First-principles data

DFT-HSE06 gives InGaCdO4 (R3m) (on the lattice of InGaZnO4) a calculated min. direct gap of 2.704 eV.
DFT-PBEsol predicts that orthorhombic HfCoSi (Pnma, #62) ((001)-plane biaxial strain: +1.2%) has a V/N of 14.2 Å3/atom.
DFT-PBEsol gives trigonal Ba₃MnSb₂O₆ (P3̄m1, #164) a V/N of 16.7 Å3/atom.
WC predicts that cubic Si₃As₄ (P4̄3m, #215) ([111] axis strained by -4.5%, remaining dimensions unchanged) has a calculated min. direct gap of 0.307 eV.
HSE06+BSE gives trigonal GaAl₆BN₈ (P3m1, #156) a BSE refractive index at 589 nm of 2.266.
SCAN+rVV10 predicts that monoclinic HfZrTi₂S₄Se₄ (C2/m, #12) (remark: doubtful: the gap is so narrow that the bands may be crossed or inverted) has a calculated band gap of 0.05 eV.
HSE12s predicts that tetragonal Au₃Ni₅ (I4̄m2, #119) (remark: doubtful: the cell isn't fully relaxed) has a density of states within about 0.2 eV of the Fermi energy of 0.294 states/eV per atom, a spin polarization around the Fermi energy of -13.86 % and a largest local magnetic moment (spin contribution) of 1.027 Bohr magnetons.
DFT (LDA) gives orthorhombic carbon dioxide (Pnma, #62) (P = 2 GPa) an average electron effective mass of 1.01 m_0.
r2SCAN+rVV10 gives rhombohedral zirconium(IV) silicate (R3̄m, #166) (remark: doubtful: it includes the strain energy of another functional's geometry) a formation energy from the elements of -2.73 eV atom⁻¹. When ZrSiO4 (α, I41/amd) is measured, the formation enthalpy is -3.5087 eV/atom (298 K).
MACE-MPA-0 (machine-learned potential) gives MgPd2Ag (Fm-3m) a bulk modulus B of 102 GPa.
mBEEF predicts that Ru4FeAl3 (P4/mmm) has a density of states within about 0.4 eV of the Fermi energy of 0.580 states/eV per atom and a largest local magnetic moment (spin contribution) of 2.581 Bohr magnetons.
DFT-PBEsol predicts that NaCu2InTiSe4 (P-42m) (remark: doubtful) has a hole eff. mass (directional harmonic avg.) of 0.781 m_0.
rVV10 gives monoclinic MnVCl₄I₂ (C2/m, #12) a magnetic moment of 0.63 μB per atom.
MACE-MPA-0 (machine-learned potential) predicts that triclinic InAl₂B₂As₅ (P1, #1) (ordering with P1 symmetry, 50% of pairs unlike) has a formation energy from the elements of -0.03 eV atom⁻¹.
DFT (LDA) gives TiCoGe (P-62m) a density of states within about 0.2 eV of the Fermi energy of 0.838 states/eV per atom and a largest local magnetic moment (spin contribution) of 0.000 Bohr magnetons.
MACE-MPA-0+D3(BJ) (machine-learned potential) predicts that triclinic C₁₆H₄F₁₀N₄ (P1̄, #2) (P = 4 GPa) has a V/N of 9.2 Å3/atom. Measurements on C16H4F10N4 (P-1) at ambient pressure find a volume of 10.82 Å³/atom (100 K, diffraction).